DFT results

1. tetragonal Ru2Si2Y (I4/mmm): PET-OMat, quasi-harmonic to first order, on a structure that the potential relaxed and DFT didn't mean linear thermal expansivity at 300 K calculated with a machine-learned force field (MLFF) 7.0 ×10⁻⁶ K⁻¹, MLIP-predicted mean CLTE, 300 K to 1000 K 7.6 ×10⁻⁶ K⁻¹, Grüneisen γ (300 K, ML potential) 1.42, constant-volume temperature derivative of pressure at 300 K from a machine-learned force field 3.10 MPa/K, axial thermal expansivity along a at T = 300 K using a machine-learned force field 4.9 ×10⁻⁶ K⁻¹, MLIP-predicted axial thermal expansion coefficient αb at 300 K 4.9 ×10⁻⁶ K⁻¹
2. RbMoO3F (Cm), wavelength: 1064: at 1064 nm, r2SCAN carried to HSE06's gap by Miller's rule largest effective NLO coefficient among phase-matching directions at 1064 nm 9.36 pm/V, phase-matched figure of merit d_eff²/n³ at 1064 nm 12.806 pm²/V², powder SHG coefficient at 1064 nm 10.16 pm/V, largest nonlinear optical coefficient d at 1064 nm with all waves polarised in the same direction 16.47 pm/V
3. NaC4N3 (P6322): r²SCAN ε_elec from r2SCAN 2.52
4. hexagonal NaNbSe2 (P6_3/mmc): optB86b-vdW E_form -1.05 eV/atom
5. orthorhombic Cl3Rb4SbZn (Pmn2_1): a calculation of effective masses (r2SCAN on HSE06's structure, without spin-orbit coupling) effective hole mass mh* along the direction of smallest mass 0.11 m_e, VB1–VB2 splitting at the VBM 0.73 eV, smallest vertical gap to the next band up among states near the conduction band edge 0.18 eV, closest approach in energy of the top valence band to the next lower band around the VBM 0.62 eV, energy of the lowest opposite-spin conduction state above the conduction band minimum 0.00 eV, splitting between the spin-up and spin-down valence band maxima 0.00 eV
6. hexagonal Mg2NSb (P6_3/mmc): r2SCAN+rVV10 integrated solar absorptance A_sol of an optically flat surface 41 %, localized surface plasmon resonance quality factor −ε1/ε2 at 633 nm 0.04, reflectivity at 633 nm 48 %, visible light transmittance of a film 10 nm thick 53 %, reflectance contrast between polarisations at 633 nm 31 points, intermediate principal plasma energy normalized to the largest 1
7. orthorhombic GeHf (Cmcm), element: Ge: PBEsol, harmonic DFT-PBEsol per-axis ⟨u²⟩^(1/2) of Ge at T = 298 K 0.074 Å
8. tetragonal AcAl2Cu2 (I4/mmm): r²SCAN E_form -0.36 eV/atom
9. Zn2MoO4(TeO3) (P21): r²SCAN atomic volume 14.2 Å3/atom; vs measured: volume 14.14 Å³/atom (293 K, diffraction)
10. RbAgTe (P4/nmm): r2SCAN+rVV10 electron Fröhlich coupling constant α 0.96, large electron polaron binding energy 13.9 meV, static relative permittivity εs entering the polaron model 10.5, average LO phonon energy 14 meV
11. cubic Ge5Ni4Zn3 (P-43m): PBEsol atomic volume 14.6 Å3/atom
12. orthorhombic CsH4O5Ta (Imm2): r²SCAN net magnetic moment μ 0.00 μ_B/atom
13. orthorhombic CuLa2 (Pnma): r²SCAN atomic volume 29.8 Å3/atom
14. rhombohedral Li2PS4Tm3 (R3m): HSE06 (remark: 4f levels left out) computed band gap Eg 1.57 eV
15. behoite (BeH2O2): r2SCAN+D3 density 1.97 g/cm³, signed distance to the hull of all other phases (positive above) 1 meV/atom; vs measured: density 1.92 g/cm³ (behoite (β))
16. monoclinic C2MgN2S2 (C2/m): r2SCAN+rVV10 lowest optical phonon frequency ω_opt(Γ) 125 1/cm, top of the phonon spectrum at Γ with the LO–TO correction applied 2235 1/cm
17. orthorhombic GaY (Cmcm): PBE E_form -0.67 eV/atom; vs measured: formation enthalpy -0.74 eV/atom (powder, high-temperature direct synthesis calorimetry)
18. tetragonal Be2F6LiNa (P4_32_12): HSE06 computed band gap Eg 9.60 eV
19. orthorhombic BH4Li (P2_12_12_1): r2SCAN, of the electrons alone, at long wavelengths refractive index n 1.570, n_max − n_min 0.008
20. Rb2Ge2Se5 (Cmcm), gap: HSE06, wavelength: 589, thickness: 500: HSE06 (with r2SCAN's spin-orbit coupling added) computed band gap with SOC 2.91 eV, computed band gap indirectness with SOC (E_dir − Eg) 0.00 eV
21. tetragonal Hf3Ir (I-42m): r²SCAN (remark: the magnetic order is undecided) net magnetic moment μ 0.06 μ_B/atom
22. trigonal BrInSe (P3m1): r2SCAN+rVV10 effective mass of electrons 0.21 m_e
23. orthorhombic CuK2NbSe4 (Fddd): HSE06 computed band gap Eg 2.51 eV
24. hexagonal AlC2GeTi4 (P-6m2): PBEsol resistivity of a square wire of width 8 nm at 300 K 25.2 μΩ-cm